First-principles data

1. Hf4C3N (#123): r²SCAN lattice constant a 3.259 Å, lattice constant c 9.245 Å, density 12.92 g/cm³, mean distance to the nearest neighbour 2.286 Å
2. BeAlSiP3 (#9): r²SCAN+D3(BJ) (remark: doubtful) mean electron effective mass 0.35 electron masses
3. CsKRb2Br4F4 (Amm2): r²SCAN mean distance from K to its 5 nearest neighbours 2.835 Å
4. CsRbH2I4 (#97): LDA volume 35.7 Å³ per atom
5. HfTiSe2Te2 (#156), (0001) biaxial strain, ε = -1%: r²SCAN+rVV10 density of states within about 0.2 eV of the Fermi level 0.280 states/eV per atom, energy relative to the unstrained cell 1.905 meV/atom, mean in-plane stress, positive in tension -1.072 GPa
6. CuGaSeS (#9): vdW-DF3-opt2 (remark: doubtful: it includes the strain energy of another functional's geometry) formation energy -0.55 eV per atom
7. HgAlSI (#156): GGA-PBEsol (remark: doubtful: it relaxed to a cell whose proportions differ from the given one's by over 8%) volume 28.7 Å³ per atom
8. Ba4TlIn3Sb4 (#8): GGA-PBEsol hole mass (harmonic mean over directions) 0.310 m_e, shear modulus (Hill average) 18.62 GPa, Young's modulus (Hill average) 46.97 GPa, highest zone-centre vibration of the computed cell 132.6 cm⁻¹, energy of mixing from BaTlSb and BaInSb in the P63mc structure 1.335 meV/atom, Poisson's ratio (Hill average) 0.261
9. Mg2SiO4 (P-3m1), +2.4% uniaxial strain along [11-20]: GGA-PBEsol (remark: without LO-TO splitting) highest zone-center phonon frequency 954 cm⁻¹ [experiment: unstrained Mg2SiO4 (spinel, Fd-3m): highest zone-centre phonon = 837 cm⁻¹ (powder, micro-Raman)]
10. YMoGe (#129): GGA-PBEsol density of states within about 0.2 eV of the Fermi level 0.820 states/eV per atom, spin polarisation near the Fermi level -13.65 %, largest spin moment on one atom 0.061 μB
11. Co3Ge2 (R-3m): GGA-PBEsol density of states within about 0.2 eV of the Fermi level 1.056 states/eV per atom, spin polarisation near the Fermi level -41.27 %, largest spin moment on one atom 0.325 μB
12. calcium fluorosilicate (#225): GGA-PBEsol formation energy -3.53 eV per atom [experiment: CaSiF6 (tetragonal): formation enthalpy = -2824 kJ/mol (298.15 K)]